First-principles data

[vdW-DF3-opt1] GaO4Rb2Sc (P2/m): mean atomic volume = 13.8 A^3/atom
[SevenNet-0 (machine-learned potential)] V2CGa (R-3m): mean atomic volume = 12.1 A^3/atom
[DFT (r2SCAN)] SnTi5 (Cmmm): mean atomic volume = 17.8 A^3/atom
[PET-OMat-S (machine-learned potential)] Y6Zn3AlGa2 (Immm), +1.2% uniaxial strain along [001]: mean atomic volume = 23.1 A^3/atom
[MACE-MPA-0 (machine-learned potential)] GeMn2Se4 (Cmmm) (remark: not the ground state): mean atomic volume = 21.5 A^3/atom; vs expt.: GeMn2Se4 (Pnma): volume 23.35 Å³/atom (diffraction)
[HISS] ordered In0.8Ga0.2P0.2As0.8 (R3m): mean atomic volume = 26.2 A^3/atom
[DFT (r2SCAN)] AlOSc2Ti (P4/mmm): mean atomic volume = 15.7 A^3/atom
[DFT (PBEsol)] Al2As4In5Sb3 (R3m): mean atomic volume = 29.3 A^3/atom
[DFT (r2SCAN)] 4H-SZn, +0.8% uniaxial strain along [0001]: mean atomic volume = 19.6 A^3/atom; vs expt.: unstrained SZn (4-layer polytype, P63mc): volume 19.81 Å³/atom (diffraction)
[DFT (r2SCAN)] NiPd2Sn (P4/mmm): mean atomic volume = 14.9 A^3/atom
[hybrid DFT (HSE06)] wurtzite CdO (P63mc), +1.5% biaxial strain in the (10-10) plane: mean atomic volume = 16.5 A^3/atom; vs expt.: unstrained CdO (Fm-3m): volume 12.94 Å³/atom (diffraction)
[MS-B86bl] GePb3Se4 (P4/mmm): mean atomic volume = 28.0 A^3/atom
[r2SCAN-L] Al3NPAs (Imm2): mean atomic volume = 17.0 A^3/atom
[DFT (PBEsol)] Zn2SiO4 (I-42d): mean atomic volume = 11.3 A^3/atom; vs expt.: Zn2SiO4 (R-3): volume 12.42 Å³/atom (diffraction)
[MACE-MPA-0 (machine-learned potential)] Sr4TeSe3 (Pmmm): mean atomic volume = 32.9 A^3/atom
[PET-OMat-S+D3(BJ) (machine-learned potential)] LaO3Sc (R-3): mean atomic volume = 14.3 A^3/atom; vs expt.: LaO3Sc (Pnma): volume 13.31 Å³/atom (diffraction)